{"formula": "GeVCSn", "sg": "P3m1", "xc": "PBEsol", "magnetization M [Bohr magnetons per atom]": 0.56}
{"formula": "LiCuZrS3", "sg": "Cmcm", "xc": "PET-OMat-S (machine-learned potential)", "volume [Å³/atom]": 18.2}
{"formula": "ZrSiC2", "sg": "P3m1", "case": "P3m1-ordered, unlike-pair fraction 12%", "xc": "PBEsol", "D_calc [g/cm3]": 4.524, "mean NN distance [Å]": 1.993, "unit cell dimension a [Å]": 3.307, "c-axis lattice parameter [Å]": 22.22}
{"formula": "ordered Zn0.5Mg0.5Se0.5Te0.5", "sg": "P3m1", "xc": "r²SCAN", "D_calc [g/cm3]": 4.427, "mean NN distance [Å]": 2.582, "unit cell dimension a [Å]": 4.258, "c-axis lattice parameter [Å]": 7.076, "average Zn-site bond length (4 nearest neighbors) [Å]": 2.581}
{"formula": "α-silicon nitride", "case": "-0.75% (0001) biaxial strain", "experiment": "unstrained Si3N4 (P31c): volume = 10.49 Å³/atom (diffraction)", "xc": "MACE-MPA-0 (machine-learned potential)", "volume [Å³/atom]": 10.5}
{"formula": "HgPbS2", "sg": "P3m1", "case": "fixed PbHgSe2 cell", "xc": "rVV10", "mean NN distance [Å]": 2.759, "average distance from the S site to its first coordination shell [Å]": 2.776}
{"formula": "Sn2HfGeO8", "sg": "Cmm2", "case": "uniaxially strained by +3% along [100], zero transverse strain", "xc": "LDA", "remark": "doubtful", "E_strained − E_unstrained [meV atom⁻¹]": 12.41}
{"formula": "ordered Mo0.5W0.5Te2", "case": "2D form", "xc": "r2SCAN+rVV10", "ionization potential [eV]": 4.95}